{"formula": "RhBe5", "sg": "F-43m", "xc": "r2SCAN meta-GGA", "formation energy [eV/atom]": -0.39}
{"formula": "BeB2Se4", "sg": "P4_2/m", "xc": "r2SCAN meta-GGA", "formation energy [eV/atom]": -0.26}
{"formula": "AlWSbO6", "sg": "P3", "xc": "r2SCAN meta-GGA", "formation energy [eV/atom]": -2.29}
{"formula": "LiAl4B3", "sg": "P-3m1", "xc": "r2SCAN meta-GGA", "formation energy [eV/atom]": -0.04}
{"formula": "PbBiO2Cl", "sg": "I4mm", "xc": "r2SCAN meta-GGA", "formation energy [eV/atom]": -1.41}
{"formula": "silver hexacyanoiridate(III)", "sg": "C2/m", "xc": "r2SCAN meta-GGA", "formation energy [eV/atom]": 0.30}
{"formula": "NbNS", "sg": "P21/m", "xc": "r2SCAN+rVV10", "formation energy [eV/atom]": -1.06}
{"formula": "BiAuO2", "sg": "Cmcm", "xc": "r2SCAN meta-GGA", "formation energy [eV/atom]": -0.61}
{"formula": "Na4Mg5Se5Cl4", "sg": "Pmn2_1", "case": "spin-restricted", "xc": "r2SCAN meta-GGA", "formation energy [eV/atom]": -1.70}
{"formula": "K3OCl", "sg": "Pnma", "xc": "r2SCAN+rVV10", "formation energy [eV/atom]": -1.62}
{"formula": "CsInH4", "sg": "R3m", "xc": "r2SCAN meta-GGA", "formation energy [eV/atom]": -0.13}
{"formula": "LiCuAl", "sg": "P6_3/mmc", "xc": "r2SCAN meta-GGA", "formation energy [eV/atom]": -0.18}
{"formula": "LaYAl2O6", "sg": "R32", "xc": "r2SCAN meta-GGA", "formation energy [eV/atom]": -3.60}
{"formula": "metaboric acid", "sg": "P2_1", "lab value": "HBO2 (orthorhombic, form III, Pnma): formation enthalpy -791 kJ/mol (298.15 K, solution calorimetry in water)", "xc": "DFT (PBEsol)", "formation energy [eV/atom]": -1.94}
{"formula": "Tc5SiB2", "sg": "I4/mcm", "xc": "DFT (PBEsol)", "formation energy [eV/atom]": -0.36}
{"formula": "Ag3AuS2", "sg": "I4_132", "xc": "r2SCAN meta-GGA", "formation energy [eV/atom]": -0.13}